Relaxed structures from a DFT study of interstitial Ti in HfS2 (P-3m1)

They can include metastable forms and reference structures, such as a clean host or a free molecule. Learned potentials proposed many of the starting structures, and made any amorphous part.

A periodic cell (Hf36S72Ti, charge +3, atomic moments summing to 0.8 μB), relaxed in r2SCAN+rVV10:
109
Lattice="10.8913 -6.2881 -5.8801 0 12.5762 -5.8801 10.8913 6.2881 5.8801" pbc="T T T"
Ti 10.892 6.288 -8.82
S 10.891 -2.136 -7.269
S 9.074 1.047 -7.316
S 12.709 1.047 -7.316
S 7.268 4.197 -7.337
S 14.516 4.196 -7.337
S 10.891 4.268 -7.343
S 5.443 7.336 -7.317
S 9.138 7.301 -7.338
S 12.644 7.301 -7.34
S 16.34 7.336 -7.317
S 3.598 10.501 -7.272
S 7.262 10.485 -7.315
S 10.891 10.472 -7.334
S 14.521 10.484 -7.315
S 18.186 10.501 -7.271
Hf 10.892 0 -5.881
Hf 9.017 3.111 -5.878
Hf 12.766 3.111 -5.878
Hf 7.204 6.256 -5.878
Hf 14.579 6.255 -5.879
Hf 5.445 9.433 -5.881
Hf 16.338 9.433 -5.881
Hf 9.077 9.499 -5.875
Hf 12.706 9.499 -5.876
Hf 10.89 6.292 -5.659
S 7.247 2.105 -4.457
S 10.892 2.135 -4.492
S 14.536 2.105 -4.458
S 5.446 5.223 -4.458
S 16.337 5.224 -4.458
S 7.293 8.364 -4.489
S 14.49 8.364 -4.49
S 9.091 11.536 -4.455
S 12.692 11.536 -4.455
S 10.892 -4.267 -4.417
S 9.074 -1.047 -4.444
S 12.709 -1.047 -4.445
S 9.038 5.219 -4.421
S 12.744 5.219 -4.422
S 3.629 8.381 -4.446
S 10.892 8.427 -4.416
S 18.154 8.381 -4.446
S 5.448 11.528 -4.443
S 16.335 11.528 -4.443
S 1.753 11.563 -4.422
S 20.031 11.564 -4.421
S 1.853 1.07 -1.459
S 19.931 1.069 -1.458
S 16.333 7.32 -1.45
S 7.277 10.485 -1.451
S 14.506 10.484 -1.451
S 10.891 16.726 -1.465
S 5.446 1.065 -1.422
S 9.065 1.06 -1.449
S 12.718 1.06 -1.449
S 16.338 1.065 -1.422
S 3.645 4.183 -1.422
S 7.251 4.187 -1.426
S 10.891 4.196 -1.439
S 14.532 4.186 -1.426
S 18.139 4.183 -1.422
S 5.45 7.32 -1.45
S 9.079 7.335 -1.439
S 12.704 7.335 -1.439
S 10.891 10.491 -1.426
S 9.091 13.617 -1.425
S 12.692 13.617 -1.425
Hf 3.688 0.033 -0.002
Hf 7.269 0.016 0.002
Hf 10.891 0.038 -0.043
Hf 14.514 0.016 0.002
Hf 18.096 0.033 -0.002
Hf 1.874 3.176 -0.002
Hf 5.478 3.162 0.046
Hf 9.085 3.16 0.001
Hf 12.698 3.16 0.001
Hf 16.305 3.162 0.046
Hf 19.909 3.176 -0.002
Hf 3.649 6.288 0
Hf 7.279 6.288 0.001
Hf 10.891 6.288 0
Hf 14.504 6.288 0
Hf 18.134 6.288 0
Hf 5.478 9.414 -0.045
Hf 9.085 9.416 0
Hf 12.698 9.416 0
Hf 16.305 9.414 -0.045
Hf 10.892 12.539 0.044
Hf 7.27 12.561 -0.001
Hf 14.513 12.561 -0.001
Hf 9.077 15.654 -0.005
Hf 12.706 15.654 -0.005
S 10.892 2.086 1.427
S 9.079 5.242 1.44
S 12.704 5.242 1.44
S 7.252 8.389 1.427
S 10.892 8.38 1.44
S 14.532 8.389 1.427
S 9.065 11.517 1.449
S 12.718 11.517 1.449
S 3.624 2.091 1.457
S 7.277 2.092 1.451
S 14.506 2.092 1.451
S 18.159 2.092 1.458
S 5.45 5.256 1.451
S 16.333 5.256 1.45
S 10.892 14.681 1.454
Hf 10.893 6.284 5.659

A periodic cell (Hf36S72Ti, charge +4), relaxed in r2SCAN+rVV10:
109
Lattice="10.8913 -6.2881 -5.8801 0 12.5762 -5.8801 10.8913 6.2881 5.8801" pbc="T T T"
Ti 10.889 6.287 -8.819
S 10.891 -2.146 -7.251
S 9.073 1.044 -7.316
S 12.709 1.044 -7.32
S 7.263 4.192 -7.337
S 14.519 4.193 -7.34
S 10.893 4.308 -7.342
S 5.445 7.334 -7.319
S 9.181 7.274 -7.35
S 12.607 7.274 -7.347
S 16.343 7.337 -7.323
S 3.588 10.504 -7.258
S 7.26 10.479 -7.326
S 10.891 10.475 -7.344
S 14.529 10.48 -7.324
S 18.197 10.507 -7.254
Hf 10.893 0.001 -5.877
Hf 9.007 3.098 -5.883
Hf 12.778 3.096 -5.885
Hf 7.189 6.249 -5.884
Hf 14.6 6.25 -5.886
Hf 5.446 9.432 -5.881
Hf 16.34 9.429 -5.879
Hf 9.071 9.516 -5.887
Hf 12.714 9.517 -5.889
Hf 10.893 6.285 -5.578
S 7.249 2.107 -4.452
S 10.893 2.146 -4.5
S 14.538 2.104 -4.457
S 5.449 5.223 -4.458
S 16.339 5.22 -4.458
S 7.304 8.36 -4.502
S 14.48 8.36 -4.503
S 9.095 11.54 -4.469
S 12.687 11.538 -4.465
S 10.895 -4.315 -4.411
S 9.08 -1.047 -4.431
S 12.712 -1.046 -4.44
S 9.026 5.211 -4.419
S 12.762 5.21 -4.421
S 3.634 8.381 -4.439
S 10.894 8.443 -4.424
S 18.152 8.38 -4.437
S 5.453 11.527 -4.442
S 16.336 11.522 -4.434
S 1.715 11.584 -4.412
S 20.072 11.583 -4.409
S 1.867 1.076 -1.457
S 9.06 1.061 -1.466
S 12.732 1.061 -1.458
S 19.916 1.076 -1.452
S 5.452 7.319 -1.455
S 7.279 10.485 -1.451
S 10.891 16.708 -1.459
S 5.444 1.065 -1.426
S 16.34 1.071 -1.413
S 3.647 4.182 -1.42
S 7.254 4.187 -1.434
S 10.895 4.197 -1.439
S 14.537 4.187 -1.419
S 18.135 4.182 -1.409
S 9.079 7.335 -1.44
S 12.711 7.333 -1.433
S 16.337 7.314 -1.444
S 10.895 10.489 -1.424
S 14.507 10.484 -1.449
S 9.093 13.613 -1.422
S 12.694 13.615 -1.422
Hf 10.894 0.051 -0.07
Hf 3.707 0.037 0.007
Hf 7.274 0.019 -0.009
Hf 14.515 0.014 0.001
Hf 18.078 0.037 0.011
Hf 1.889 3.189 0.008
Hf 5.491 3.165 0.044
Hf 9.087 3.157 -0.004
Hf 12.699 3.16 0.002
Hf 19.898 3.19 0.013
Hf 3.659 6.289 0
Hf 7.281 6.285 -0.003
Hf 10.891 6.29 0.001
Hf 14.506 6.285 0.008
Hf 18.131 6.286 0.011
Hf 5.487 9.407 -0.046
Hf 9.087 9.414 0
Hf 12.701 9.414 0.004
Hf 16.296 9.405 -0.041
Hf 10.894 12.53 0.049
Hf 7.273 12.555 0
Hf 14.509 12.554 0.001
Hf 9.074 15.632 0.007
Hf 12.712 15.635 0.007
Hf 16.296 3.167 0.071
S 7.281 2.085 1.448
S 10.89 2.081 1.422
S 9.079 5.236 1.436
S 12.702 5.239 1.442
S 7.254 8.384 1.427
S 10.893 8.382 1.442
S 14.53 8.387 1.436
S 3.632 2.094 1.461
S 14.501 2.082 1.459
S 18.157 2.093 1.471
S 5.452 5.254 1.451
S 16.336 5.259 1.468
S 9.065 11.515 1.453
S 12.72 11.515 1.456
S 10.893 14.675 1.462
Hf 10.894 6.286 5.581

A periodic cell (Hf18S36Ti, charge +4), relaxed in r2SCAN+rVV10:
55
Lattice="10.8913 0 0 5.4457 9.4321 0 0 0 11.7602" pbc="T T T"
Hf 0.057 0.031 0.021
Hf 7.305 0.037 0.025
Hf 3.685 6.305 0.025
S 9.138 5.275 1.279
S 3.68 2.125 1.393
S 10.909 2.149 1.379
S 7.343 2.159 1.386
S 5.544 5.275 1.381
S 12.714 5.285 1.381
S 7.315 8.373 1.379
S 10.94 8.37 1.383
S 14.573 8.411 1.439
Ti 9.002 5.228 3.497
S 1.767 1.056 4.444
S 5.362 1.05 4.444
S 9.008 1.113 4.492
S 3.558 4.18 4.45
S 7.224 4.21 4.456
S 10.79 4.228 4.455
S 5.434 7.296 4.496
S 9.02 7.279 4.462
S 12.582 7.294 4.493
Hf 16.252 9.417 5.849
Hf 3.562 0.07 5.899
Hf 1.818 3.096 5.911
Hf 5.298 3.097 5.913
Hf 14.451 6.305 5.873
Hf 12.655 9.414 5.854
Hf 9.005 3.046 6.137
Hf 7.108 6.331 6.137
Hf 10.907 6.333 6.138
S 14.454 8.386 7.304
S 3.565 2.087 7.367
S 7.129 2.089 7.354
S 10.887 2.088 7.354
S 5.346 5.181 7.362
S 9.01 5.237 7.396
S 12.676 5.181 7.362
S 7.222 8.44 7.355
S 10.798 8.444 7.356
S 5.427 7.398 10.248
S 12.827 7.406 10.248
S 9.124 1.002 10.25
S 1.857 1.068 10.294
S 5.512 1.063 10.289
S 3.684 4.237 10.292
S 7.315 4.222 10.256
S 10.927 4.227 10.262
S 9.125 7.352 10.265
Hf 9.123 3.047 11.568
Hf 7.201 6.377 11.562
Hf 11.064 6.385 11.56
Hf 3.685 0.034 11.717
Hf 1.873 3.169 11.709
Hf 5.487 3.161 11.702

A periodic cell (Hf18S36Ti, charge +2, atomic moments summing to 1.4 μB), relaxed in r2SCAN+rVV10 with forces of up to 0.17 eV/Å left:
55
Lattice="10.8913 0 0 5.4457 9.4321 0 0 0 11.7602" pbc="T T T"
Hf 9.096 3.176 0.228
S 3.658 2.084 1.349
S 5.49 5.262 1.322
S 12.713 5.266 1.329
S 7.317 8.435 1.345
S 10.88 8.434 1.345
S 14.548 8.442 1.325
S 7.234 2.095 1.421
S 10.965 2.098 1.419
S 9.103 5.337 1.412
S 10.922 4.209 4.349
S 1.84 1.083 4.393
S 5.493 1.086 4.392
S 9.116 1.108 4.359
S 7.311 4.212 4.362
S 3.668 4.262 4.36
S 9.111 7.349 4.391
S 12.782 7.349 4.361
S 5.453 7.35 4.357
Ti 9.108 3.189 5.649
Hf 10.966 6.307 5.741
Hf 3.669 0.029 5.839
Hf 7.318 0.002 5.765
Hf 1.864 3.209 5.75
Hf 5.461 3.209 5.766
Hf 7.251 6.316 5.758
Hf 5.457 9.426 5.753
Hf 3.658 6.312 5.883
S 7.316 2.135 7.24
S 3.661 2.15 7.218
S 10.89 2.161 7.237
S 9.129 5.238 7.242
S 7.266 8.395 7.221
S 10.947 8.393 7.213
S 5.502 5.261 7.263
S 12.726 5.258 7.255
S 14.563 8.436 7.259
Hf 9.096 3.182 8.658
S 1.815 1.107 10.214
S 5.498 1.099 10.214
S 3.654 4.219 10.249
S 9.104 7.342 10.21
S 5.486 7.385 10.244
S 12.718 7.383 10.242
S 9.097 1.16 10.267
S 7.345 4.189 10.266
S 10.857 4.186 10.27
Hf 3.659 0.037 11.574
Hf 0.075 0.017 11.698
Hf 7.238 0.007 11.708
Hf 5.421 3.15 11.704
Hf 1.886 3.154 11.708
Hf 3.653 6.329 11.666
Hf 7.29 6.379 11.7
Hf 10.92 6.369 11.698

A periodic cell (Hf36S72Ti, charge +3, atomic moments summing to 0.8 μB), relaxed in r2SCAN+rVV10:
109
Lattice="10.8913 -6.2881 -5.8801 0 12.5762 -5.8801 10.8913 6.2881 5.8801" pbc="T T T"
S 10.893 -2.082 -7.307
S 9.076 1.139 -7.267
S 12.699 1.058 -7.307
S 7.336 4.154 -7.269
S 10.817 4.154 -7.269
S 14.515 4.192 -7.307
S 5.456 7.335 -7.308
S 9.077 7.33 -7.305
S 12.698 7.337 -7.306
S 16.36 7.354 -7.303
S 3.638 10.507 -7.329
S 7.252 10.493 -7.326
S 10.901 10.491 -7.325
S 14.516 10.505 -7.331
S 18.188 10.464 -7.321
Hf 9.076 -3.157 -5.874
Hf 3.619 6.3 -5.873
Hf 14.536 6.301 -5.873
Hf 5.442 9.451 -5.883
Hf 9.076 9.482 -5.914
Hf 12.713 9.453 -5.882
Hf 16.301 9.482 -5.942
Hf 3.66 12.598 -5.851
Hf 14.494 12.594 -5.851
Hf 10.964 -0.049 -5.842
Hf 12.788 3.113 -5.842
Hf 7.252 6.381 -5.841
Hf 10.901 6.381 -5.84
Hf 9.075 3.149 -5.523
S 10.896 -4.212 -4.464
S 9.078 -1.021 -4.47
S 5.466 5.232 -4.467
S 12.688 5.232 -4.468
S 16.36 5.252 -4.461
S 3.613 8.402 -4.462
S 14.541 8.402 -4.461
S 18.194 8.415 -4.453
S 1.805 11.527 -4.456
S 16.35 11.525 -4.454
S 19.968 11.479 -4.457
S 12.737 -1.056 -4.443
S 7.201 2.066 -4.375
S 10.951 2.067 -4.375
S 14.547 2.081 -4.442
S 9.076 5.312 -4.372
S 7.266 8.418 -4.439
S 10.887 8.42 -4.439
S 5.45 11.526 -4.437
S 9.076 11.53 -4.447
S 12.704 11.528 -4.434
Hf 19.968 9.435 -2.996
S 1.838 1.046 -1.452
S 16.315 1.047 -1.451
S 7.278 10.47 -1.451
S 19.968 1.026 -1.425
S 5.443 1.052 -1.43
S 9.078 1.055 -1.427
S 12.711 1.051 -1.429
S 3.633 4.185 -1.448
S 7.263 4.195 -1.428
S 10.89 4.195 -1.429
S 14.521 4.185 -1.447
S 18.152 4.207 -1.428
S 5.458 7.346 -1.448
S 9.076 7.345 -1.43
S 12.696 7.346 -1.447
S 16.347 7.347 -1.426
S 10.876 10.47 -1.449
S 14.531 10.481 -1.428
S 12.685 13.641 -1.422
S 9.077 13.669 -1.438
S 10.857 16.752 -1.442
Hf 18.093 0.012 -0.064
Hf 7.282 12.525 -0.059
Hf 10.871 12.526 -0.06
Ti 9.078 15.722 -0.144
Hf 12.743 15.77 -0.061
Hf 7.266 0.016 0.002
Hf 10.889 0.015 0.003
Hf 1.829 3.135 -0.004
Hf 5.457 3.147 0.003
Hf 9.076 3.149 0.013
Hf 12.697 3.147 0.003
Hf 16.326 3.136 -0.003
Hf 18.081 6.238 0.039
Hf 3.671 6.27 -0.037
Hf 7.268 6.283 0.002
Hf 10.884 6.282 0.001
Hf 14.484 6.27 -0.036
Hf 5.463 9.432 -0.004
Hf 9.075 9.402 0.031
Hf 12.692 9.433 -0.004
Hf 16.255 9.402 0.038
S 3.63 2.105 1.446
S 7.258 2.099 1.44
S 10.896 2.099 1.439
S 14.525 2.104 1.444
S 18.148 2.075 1.418
S 5.444 5.246 1.433
S 9.076 5.248 1.439
S 12.71 5.247 1.432
S 16.308 5.233 1.439
S 7.256 8.386 1.445
S 10.899 8.387 1.444
S 14.499 8.369 1.439
S 9.077 11.544 1.426
S 12.685 11.541 1.419
S 10.851 14.702 1.428
Hf 10.952 6.3 5.816

A periodic cell (Hf18S36Ti, charge +4), relaxed in HSE06:
55
Lattice="10.8913 0 0 5.4457 9.4321 0 0 0 11.7602" pbc="T T T"
Hf 9.094 3.178 0.327
S 5.499 5.256 1.326
S 12.703 5.268 1.339
S 14.541 8.458 1.331
S 3.659 2.076 1.353
S 7.214 2.09 1.439
S 10.988 2.093 1.441
S 9.105 5.358 1.44
S 7.334 8.444 1.352
S 10.868 8.445 1.35
S 9.107 1.138 4.348
S 1.82 1.093 4.385
S 5.508 1.083 4.381
S 7.344 4.191 4.351
S 10.882 4.197 4.355
S 3.662 4.267 4.354
S 5.448 7.35 4.359
S 9.114 7.333 4.385
S 12.779 7.346 4.358
Ti 9.121 3.178 5.455
Hf 3.659 0.024 5.794
Hf 1.909 3.196 5.762
Hf 5.434 3.193 5.752
Hf 7.25 6.346 5.764
Hf 10.977 6.355 5.763
Hf 5.473 9.411 5.767
Hf 12.744 9.411 5.765
Hf 3.667 6.321 5.899
S 3.67 2.136 7.216
S 7.39 2.183 7.171
S 10.819 2.187 7.168
S 5.514 5.246 7.238
S 9.11 5.152 7.17
S 12.711 5.251 7.242
S 7.276 8.407 7.218
S 10.943 8.413 7.219
S 14.556 8.448 7.251
Hf 9.102 3.172 8.723
S 1.803 1.112 10.225
S 5.505 1.103 10.213
S 9.105 7.33 10.215
S 9.105 1.183 10.298
S 3.656 4.217 10.261
S 7.378 4.179 10.296
S 10.831 4.176 10.296
S 5.483 7.377 10.258
S 12.717 7.381 10.256
Hf 3.657 0.035 11.55
Hf 0.085 0.001 11.717
Hf 7.222 -0.001 11.716
Hf 5.409 3.145 11.714
Hf 1.896 3.158 11.724
Hf 3.654 6.33 11.686
Hf 7.291 6.389 11.709
Hf 10.919 6.383 11.712

A periodic cell (Hf18S36Ti, charge +3, net moment 1 μB), relaxed in HSE06:
55
Lattice="10.8913 0 0 5.4457 9.4321 0 0 0 11.7602" pbc="T T T"
Hf 1.865 3.19 0.002
Hf 9.032 3.179 0.001
Hf 7.263 6.261 0.001
Hf 10.895 6.306 0.026
Hf 5.448 3.162 0.119
S 10.892 1.985 1.416
S 9.069 5.249 1.446
S 12.719 5.255 1.449
S 10.9 8.413 1.447
S 7.158 8.461 1.39
S 14.622 8.46 1.394
S 3.605 2.095 1.478
S 7.292 2.089 1.475
S 5.445 5.297 1.474
Ti 10.894 0.02 2.933
S 5.441 1.06 4.42
S 3.623 4.217 4.417
S 7.272 4.225 4.419
S 10.895 4.175 4.392
S 9.049 7.382 4.391
S 12.736 7.377 4.388
S 1.719 1.013 4.471
S 9.184 1.011 4.477
S 5.448 7.487 4.45
Hf 10.893 6.31 5.747
Hf 5.449 3.168 5.84
Hf 3.665 0.005 5.875
Hf 7.214 0.003 5.869
Hf 9.076 3.212 5.865
Hf 12.712 3.203 5.867
Hf 7.308 6.294 5.865
Hf 14.477 6.282 5.864
Hf 10.898 0.031 6.229
S 5.446 5.294 7.245
S 3.616 2.111 7.262
S 7.282 2.105 7.257
S 9.108 5.284 7.271
S 12.675 5.284 7.269
S 10.893 8.365 7.272
S 10.893 2.21 7.374
S 7.336 8.364 7.376
S 14.453 8.363 7.356
S 1.889 1.109 10.27
S 9.005 1.108 10.252
S 5.446 7.262 10.25
S 5.448 1.107 10.354
S 3.666 4.189 10.358
S 7.232 4.189 10.355
S 10.895 4.179 10.382
S 9.06 7.366 10.37
S 12.726 7.362 10.363
Hf 10.89 0.007 11.398
Hf 3.682 0.038 11.757
Hf 7.229 0.034 11.751
Hf 3.629 6.27 11.758

A periodic cell (Hf18S36Ti), relaxed in HSE06:
55
Lattice="10.8913 0 0 5.4457 9.4321 0 0 0 11.7602" pbc="T T T"
Hf 3.655 0.023 0.035
Hf 7.248 0.021 0.035
Hf 1.844 3.148 0.026
Hf 9.056 3.144 0.046
Hf 3.647 6.263 0.035
Hf 7.255 6.252 0.029
Hf 5.444 3.137 0.094
Hf 10.899 6.282 0.056
S 3.623 2.082 1.494
S 7.283 2.074 1.502
S 10.937 2.063 1.529
S 9.067 5.226 1.48
S 12.715 5.23 1.467
S 5.455 5.252 1.502
S 7.258 8.412 1.525
S 10.898 8.377 1.468
S 14.54 8.385 1.515
Ti 0.002 0.002 2.936
S 9.083 1.024 4.346
S 5.405 7.372 4.341
S 1.798 1.049 4.36
S 5.447 1.055 4.406
S 3.626 4.211 4.408
S 7.274 4.209 4.395
S 10.886 4.184 4.37
S 9.058 7.363 4.37
S 12.717 7.354 4.377
Hf 5.441 3.152 5.817
Hf 9.088 3.183 5.844
Hf 12.693 3.173 5.839
Hf 7.285 6.294 5.827
Hf 10.898 6.3 5.777
Hf 14.495 6.295 5.848
Hf 9.095 9.416 5.838
Hf 12.691 9.409 5.838
Hf 16.325 9.424 5.902
S 3.61 2.092 7.246
S 7.275 2.087 7.228
S 5.442 5.262 7.237
S 10.888 2.118 7.281
S 9.077 5.252 7.263
S 12.679 5.253 7.267
S 7.275 8.377 7.276
S 10.89 8.359 7.267
S 14.491 8.379 7.296
S 1.849 1.057 10.348
S 5.454 1.078 10.367
S 9.065 1.06 10.356
S 3.663 4.185 10.366
S 7.264 4.185 10.369
S 10.896 4.175 10.393
S 5.455 7.315 10.353
S 9.067 7.346 10.404
S 12.73 7.343 10.389
Hf 0.011 0.009 11.733

A periodic cell (Hf18S36Ti), relaxed in HSE06:
55
Lattice="10.8913 0 0 5.4457 9.4321 0 0 0 11.7602" pbc="T T T"
Hf 7.245 0.02 0.003
Hf 3.641 6.267 0.007
Hf 10.904 6.293 0.047
Hf 5.449 3.14 0.068
S 10.906 2.054 1.427
S 9.059 5.224 1.444
S 12.727 5.23 1.449
S 7.235 8.42 1.44
S 14.569 8.416 1.445
S 3.623 2.086 1.469
S 7.289 2.084 1.475
S 5.456 5.259 1.476
S 10.898 8.387 1.451
Ti 0.002 0.002 2.937
S 1.773 1.02 4.428
S 9.106 1.016 4.433
S 5.444 1.05 4.423
S 3.612 4.205 4.422
S 7.282 4.21 4.43
S 10.887 4.177 4.397
S 12.717 7.349 4.405
S 5.434 7.383 4.448
S 9.051 7.352 4.398
Hf 5.435 3.145 5.827
Hf 10.891 6.296 5.806
Hf 9.086 3.174 5.876
Hf 12.701 3.169 5.866
Hf 7.294 6.288 5.886
Hf 14.481 6.278 5.887
Hf 9.096 9.416 5.87
Hf 12.674 9.411 5.875
Hf -0.001 0 6.043
S 3.618 2.091 7.274
S 7.266 2.084 7.264
S 10.893 2.133 7.341
S 5.436 5.245 7.271
S 9.093 5.241 7.299
S 12.675 5.242 7.303
S 10.888 8.346 7.303
S 14.479 8.355 7.349
S 7.294 8.36 7.352
S 1.863 1.079 10.283
S 5.453 1.09 10.33
S 9.047 1.076 10.28
S 3.664 4.193 10.332
S 7.249 4.194 10.335
S 5.45 7.304 10.294
S 10.905 4.192 10.363
S 12.723 7.344 10.36
S 9.074 7.353 10.368
Hf 0.005 0.006 11.591
Hf 9.047 3.146 11.749
Hf 1.859 3.155 11.746
Hf 3.667 0.024 11.759
Hf 7.257 6.261 11.758

A periodic cell (Hf18S36Ti, charge +3, net moment 1 μB), relaxed in HSE06:
55
Lattice="10.8913 0 0 5.4457 9.4321 0 0 0 11.7602" pbc="T T T"
Hf 9.1 3.177 0.307
S 3.659 2.082 1.348
S 5.495 5.262 1.327
S 12.716 5.267 1.33
S 7.331 8.442 1.348
S 10.876 8.442 1.346
S 14.55 8.448 1.325
S 7.217 2.089 1.432
S 10.992 2.094 1.437
S 9.108 5.358 1.436
S 3.666 4.274 4.346
S 5.439 7.348 4.349
S 1.838 1.084 4.382
S 5.491 1.081 4.379
S 9.107 1.107 4.37
S 7.32 4.21 4.362
S 10.899 4.21 4.356
S 12.785 7.349 4.35
S 9.109 7.356 4.383
Ti 9.108 3.172 5.638
Hf 1.883 3.209 5.729
Hf 5.45 3.203 5.733
Hf 7.248 6.327 5.735
Hf 10.972 6.329 5.727
Hf 5.465 9.421 5.742
Hf 12.747 9.424 5.747
Hf 3.664 0.03 5.836
Hf 3.663 6.32 5.895
S 3.663 2.157 7.208
S 7.33 2.154 7.23
S 10.876 2.164 7.222
S 9.113 5.213 7.224
S 5.508 5.252 7.238
S 12.711 5.254 7.236
S 7.268 8.399 7.213
S 10.947 8.398 7.213
S 14.555 8.449 7.244
Hf 9.101 3.172 8.659
S 1.811 1.108 10.223
S 5.508 1.104 10.222
S 9.106 7.332 10.222
S 12.722 7.377 10.25
S 9.107 1.183 10.299
S 3.656 4.215 10.252
S 7.379 4.179 10.299
S 10.832 4.177 10.296
S 5.489 7.38 10.252
Hf 3.66 0.035 11.562
Hf 0.081 0.007 11.709
Hf 1.89 3.159 11.714
Hf 5.415 3.155 11.712
Hf 3.66 6.327 11.671
Hf 7.29 6.38 11.708
Hf 10.924 6.374 11.708
Hf 12.681 9.43 11.711

A periodic cell (Hf18S36Ti, charge +2), relaxed in HSE06:
55
Lattice="10.8913 0 0 5.4457 9.4321 0 0 0 11.7602" pbc="T T T"
Hf 7.246 0.049 0.013
Hf 3.662 0.054 0.006
Hf 1.861 3.176 0.004
Hf 9.048 3.177 0.006
Hf 3.642 6.284 0.017
Hf 7.262 6.281 0.007
Hf 5.451 3.169 0.114
Hf 10.896 6.307 0.06
S 3.619 2.111 1.488
S 7.291 2.11 1.487
S 10.904 2.086 1.499
S 5.456 5.292 1.488
S 9.063 5.251 1.458
S 12.724 5.252 1.459
S 7.24 8.433 1.498
S 10.894 8.421 1.456
S 14.557 8.427 1.498
Ti 10.893 0.02 2.934
S 1.785 1.045 4.369
S 9.098 1.039 4.365
S 5.449 1.053 4.407
S 3.614 4.217 4.406
S 7.279 4.215 4.41
S 10.887 4.181 4.378
S 5.438 7.389 4.371
S 9.05 7.364 4.38
S 12.723 7.361 4.378
Hf 5.441 3.164 5.807
Hf 12.696 3.188 5.85
Hf 10.891 6.301 5.753
Hf 10.88 0.019 5.938
Hf 9.085 3.189 5.858
Hf 7.294 6.29 5.86
Hf 14.479 6.292 5.862
Hf 9.099 9.43 5.852
Hf 12.678 9.42 5.858
S 3.611 2.107 7.239
S 7.275 2.098 7.238
S 5.438 5.279 7.24
S 10.893 2.136 7.3
S 9.101 5.267 7.264
S 12.673 5.268 7.261
S 7.276 8.39 7.29
S 10.888 8.364 7.258
S 14.501 8.386 7.304
S 1.839 1.085 10.319
S 9.064 1.084 10.327
S 5.451 7.339 10.335
S 5.454 1.107 10.367
S 3.668 4.203 10.367
S 7.241 4.202 10.363
S 10.902 4.19 10.387
S 9.068 7.377 10.386
S 12.726 7.369 10.39
Hf 10.903 0.031 11.69

A periodic cell (Hf18S36Ti, charge +2, net moment 2 μB), relaxed in HSE06:
55
Lattice="10.8913 0 0 5.4457 9.4321 0 0 0 11.7602" pbc="T T T"
Hf 10.897 6.311 0.032
Hf 5.45 3.167 0.093
S 10.902 2.058 1.41
S 9.065 5.253 1.436
S 12.725 5.259 1.44
S 7.214 8.445 1.408
S 10.899 8.419 1.439
S 14.581 8.44 1.409
S 3.611 2.105 1.46
S 7.294 2.099 1.461
S 5.451 5.296 1.461
Ti 10.893 0.02 2.933
S 5.442 1.052 4.429
S 3.619 4.215 4.424
S 7.274 4.221 4.427
S 10.889 4.176 4.407
S 9.047 7.371 4.403
S 12.729 7.369 4.407
S 1.76 1.031 4.459
S 9.127 1.029 4.458
S 5.44 7.414 4.456
Hf 5.445 3.162 5.833
Hf 10.89 6.307 5.773
Hf 3.653 0.003 5.88
Hf 7.228 0.001 5.883
Hf 9.073 3.194 5.878
Hf 12.71 3.185 5.874
Hf 7.293 6.292 5.877
Hf 14.49 6.287 5.881
Hf 10.887 0.012 6.104
S 3.624 2.109 7.272
S 7.269 2.105 7.272
S 5.445 5.272 7.268
S 9.101 5.272 7.286
S 12.673 5.273 7.281
S 10.889 8.364 7.284
S 10.89 2.163 7.352
S 7.302 8.377 7.359
S 14.477 8.374 7.36
S 1.864 1.096 10.269
S 5.454 1.108 10.344
S 9.037 1.095 10.266
S 3.669 4.201 10.345
S 7.24 4.201 10.341
S 5.45 7.311 10.269
S 10.897 4.202 10.358
S 9.07 7.366 10.355
S 12.72 7.361 10.352
Hf 10.897 0.026 11.523
Hf 3.668 0.039 11.745
Hf 7.244 0.033 11.747
Hf 1.852 3.187 11.744
Hf 9.049 3.18 11.748
Hf 7.263 6.28 11.748
Hf 3.635 6.289 11.752

A periodic cell (Hf18S36Ti, charge +1, net moment 3 μB), relaxed in HSE06:
55
Lattice="10.8913 0 0 5.4457 9.4321 0 0 0 11.7602" pbc="T T T"
Hf 10.901 6.309 0.024
Hf 5.452 3.167 0.07
S 10.909 2.053 1.412
S 9.069 5.248 1.438
S 12.726 5.248 1.433
S 7.213 8.438 1.41
S 10.898 8.415 1.433
S 14.58 8.434 1.419
S 3.62 2.106 1.458
S 7.286 2.1 1.463
S 5.453 5.282 1.463
Ti 10.893 0.02 2.933
S 1.761 1.038 4.446
S 5.442 1.057 4.433
S 3.615 4.224 4.432
S 7.272 4.226 4.429
S 10.889 4.19 4.403
S 9.056 7.373 4.402
S 12.72 7.368 4.408
S 9.129 1.034 4.457
S 5.432 7.419 4.454
Hf 5.441 3.163 5.842
Hf 10.889 6.306 5.795
Hf 9.077 3.198 5.877
Hf 12.698 3.191 5.876
Hf 7.293 6.302 5.871
Hf 14.481 6.292 5.883
Hf 9.097 9.428 5.877
Hf 12.673 9.426 5.876
Hf 10.883 0.009 6.097
S 3.614 2.103 7.273
S 7.268 2.101 7.267
S 10.889 2.162 7.35
S 5.442 5.271 7.265
S 9.092 5.268 7.292
S 12.675 5.265 7.296
S 10.886 8.365 7.294
S 7.304 8.372 7.359
S 14.471 8.372 7.359
S 1.87 1.101 10.267
S 5.454 1.108 10.332
S 9.038 1.101 10.269
S 3.665 4.208 10.33
S 7.249 4.205 10.335
S 5.453 7.31 10.276
S 10.9 4.201 10.361
S 9.073 7.372 10.36
S 12.727 7.369 10.353
Hf 10.905 0.03 11.529
Hf 7.243 0.043 11.749
Hf 1.86 3.181 11.742
Hf 7.263 6.275 11.749
Hf 3.667 0.046 11.751
Hf 9.048 3.171 11.755
Hf 3.644 6.281 11.751
